Computed values

| formula | space group | case | functional | remark | ΔH_f [eV per atom] | lab value |
|---|---|---|---|---|---|---|
| InAl5N6 | R3 | - | SevenNet-l3i5 (machine-learned potential) | - | -1.16 | - |
| InGaAl2O6 | R3 | - | DFT (PBE) | - | -2.28 | - |
| Au3Cu3Sn5In | P3m1 | - | DFT (r2SCAN) | - | -0.08 | - |
| KLaSn2O6 | P4/mmm | initial space group Cm | r2SCAN+rVV10 | doubtful: it includes the strain energy of another functional's geometry | -2.48 | - |
| Co2Si | Pnma | - | DFT (PBEsol) | - | -0.55 | formation enthalpy = -27.6 kcal/mol, or -0.399 eV/atom (Co2Si type, orthorhombic) |
| Pd2Ga | P-62m | - | PET-OMat-S (machine-learned potential) | - | -0.59 | Pd2Ga (Pnma): formation enthalpy = -0.667 eV per atom (give or take 0.021, by high-temperature direct synthesis calorimetry) |
| GeSiO4 | P-3m1 | - | SevenNet-0 (machine-learned potential) | - | -2.16 | - |
| BaSrHfPbO6 | P4_2/mmc | - | DFT (PBEsol) | - | -2.56 | - |
| Y2GaAlAs4 | Cm | - | DFT (r2SCAN) | doubtful: it includes the strain energy of another functional's geometry | -0.77 | - |
| WGe2 | I4/mmm | - | PBE+D3(BJ) | - | -0.03 | - |
| KYTi2O6 | P4/mmm | - | DFT (PBE) | - | -3.17 | - |
| SrAl2ZrO6 | P4/mmm | - | DFT (PBEsol) | doubtful: it includes the strain energy of another functional's geometry | -3.00 | - |